* HfAu2Al in Fm-3m: GGA-PBEsol electronic DOS in a window of about ±0.2 eV centered on the Fermi energy 0.307 states/eV per atom, avg. Fermi velocity v_F 7.933 10⁵ m/s, shear modulus (VRH average) 25.49 GPa, E_VRH 72.61 GPa, elastic constant C11 175.2 GPa, elastic constant C12 152.4 GPa
* ordered Cd0.5Hg0.5Se in P3m1: PBE+D3(BJ) mean atomic volume 29.4 Å³/atom
* β-cristobalite SiO2 in I-42d: GGA-PBEsol conduction-band effective mass 0.55 m_e; vs measured: SiO2 (amorphous): electron mass = 0.5 m_e (film, tunnelling effective mass, thermally grown thin oxide, Fowler-Nordheim tunnelling)
* MoAg2 in Immm: PET-OMat-S (machine-learned potential) lowest zone-centre optic mode frequency (negative when imaginary) 90.35 cm⁻¹
* vacancy-ordered double perovskite Cs2PtCl6: GW (G0W0@PBE) computed lowest direct bandgap 4.353 eV; vs measured: optical gap = 2.16 eV (powder)
* InBN2 in P-4m2: GGA-PBEsol elastic constant C13 155.1 GPa, elastic constant C33 428.0 GPa, elastic constant C44 118.6 GPa, polycrystalline Poisson's ratio ν (Hill average) 0.279, longitudinal sound velocity v_l (polycrystalline) 7.590 km/s, polycrystalline transverse sound velocity 4.202 km/s
* LiTiO2 in I41/amd, on the lattice of LiInO2: GGA-PBEsol mean nearest-neighbour distance 2.124 Å, average of the 6 shortest interatomic distances from the Ti site 2.155 Å
* omega-phase Ti, at 6 GPa: GGA-PBEsol elastic constant C33 292.7 GPa, elastic constant C44 59.15 GPa, polycrystalline Poisson's ratio ν (Hill average) 0.291, longitudinal sound velocity v_l (polycrystalline) 6.740 km/s, polycrystalline transverse sound velocity 3.658 km/s, Debye temperature from elastic wave velocities 485.8 K; vs measured: Ti (P6/mmm) at ambient pressure: C33 = 228.4 GPa (300 K, measured polycrystal stiffness), C44 = 70.5 GPa (300 K, measured polycrystal stiffness); Ti (P63/mmc) at ambient pressure: Poisson's ratio = 0.345 (polycrystal), longitudinal speed of sound = 6.1 km/s (isotropic), transverse speed of sound = 3.12 km/s (at room temperature); Ti (hcp, P63/mmc) at ambient pressure: Debye temperature = 430 K